Simulation summary

[HSE] chalcopyrite MgSiAs2 [I-42d], at 1 GPa: calculated Eg = 1.77 eV; vs experiment: MgSiAs2 (I-42d) at ambient pressure: band gap 1.83 eV
[M08-HX] KZnHgGaSe4 [I-4]: calculated Eg = 3.41 eV
[PBEsol+D3(BJ)] AgAlSe2 [P-4m2], +1.2% biaxial strain in the (001) plane: calculated Eg = 0.70 eV; vs experiment: unstrained AgAlSe2 (chalcopyrite, I-42d): band gap 2.55 eV
[HSEsol] MoRu₂Ni [P6̄m2, hexagonal], 6 GPa: calculated Eg = 0.00 eV
[HSE] BaSrZn₂SiSn [P3m1, trigonal]: calculated Eg = 0.00 eV
[RS-DDH] Li₄AgAu₃O₄ [C2/m, monoclinic]: calculated Eg = 1.64 eV
[HSE03] AgCuCo₂O₄ [P6̄m2, hexagonal]: calculated Eg = 1.95 eV
[r²SCAN] Li2SrSnTe3Se [Cm]: calculated Eg = 1.05 eV
[HSE] Ta₂Mo₃Ni [R3̄m, rhombohedral]: calculated Eg = 0.00 eV
[HSE] MgZnSi₂N₄ [I4̄, tetragonal]: calculated Eg = 4.62 eV
[DD-r2SCANH] ScAlN2 [P4/mmm], -1.2% biaxial strain in the (001) plane: calculated Eg = 1.68 eV
[RS-DDH] AsOCl [P4/nmm, tetragonal]: calculated Eg = 2.74 eV
[HSE] Cu₂HgSnTe₄ [I4̄2m, tetragonal]: calculated Eg = 0.37 eV
[HSEsol] AgGaSeTe [Cc, monoclinic], 1.5 GPa: calculated Eg = 1.22 eV
[MVS] Ca2N2H [C2/c]: calculated Eg = 0.00 eV
[HSEsol] L12 Mn3Ge [Pm-3m]: calculated Eg = 0.00 eV; vs experiment: Mn3Ge (phase not stated): band gap 0 eV (a metal, no gap)
[HSE] SnS [P3m1, trigonal], (0001) in-plane biaxial strain of +1.5%: calculated Eg = 0.66 eV; vs experiment: unstrained SnS (α, herzenbergite): band gap 1.1 eV (bulk)
[optPBE-vdW] HfSn₃S₆Te₂ [P3m1, trigonal]: calculated Eg = 0.00 eV
[BEEF-vdW] PbRuF₆ [R3̄, rhombohedral], constrained to the PbMnF₆ lattice: calculated Eg = 0.00 eV
[HSE12] BaSrIn2Al2 [P4mm]: calculated Eg = 0.00 eV
[GGA-PBEsol] HfTaWMo [Pm, monoclinic], constrained to the TiTaWMo lattice: calculated Eg = 0.00 eV
[HISS+SOC] Hf₄CuZnN₂ [P6̄m2, hexagonal], constrained to the Hf₄AuZnN₂ lattice: calculated Eg = 0.00 eV
[r2SCAN+rVV10] eta-Mn₃N₂, (001) in-plane biaxial strain of +1.5%: calculated Eg = 0.00 eV
[HSE] Ga₃Al₄P₇ [I4̄m2, tetragonal]: calculated Eg = 2.26 eV
[r²SCAN] Mo₅Nb₃ [P4/mmm, tetragonal], constrained to the Ta₅Nb₃ lattice: calculated Eg = 0.00 eV
[HSE12] Sb₂AsSe [C2/m, monoclinic]: calculated Eg = 0.00 eV
[HSE] AgIn₂PSe₂ [I4̄m2, tetragonal]: calculated Eg = 0.85 eV
[DFT-LDA] CaCdZnTe₂Se [C2, monoclinic]: calculated Eg = 1.05 eV
[DFT-LDA] KAgHfF6 [P312]: calculated Eg = 3.04 eV
[DFT-LDA] Sn₄S₃SeTe₄ [P3m1, trigonal]: calculated Eg = 0.00 eV
[SCAN+rVV10] In5Ga2P5As2 [R3m], -0.75% biaxial strain in the (0001) plane: calculated Eg = 0.38 eV
[WC] Y₃Rh₂Ag [P4/mmm, tetragonal], (001) in-plane biaxial strain of -0.75%: calculated Eg = 0.00 eV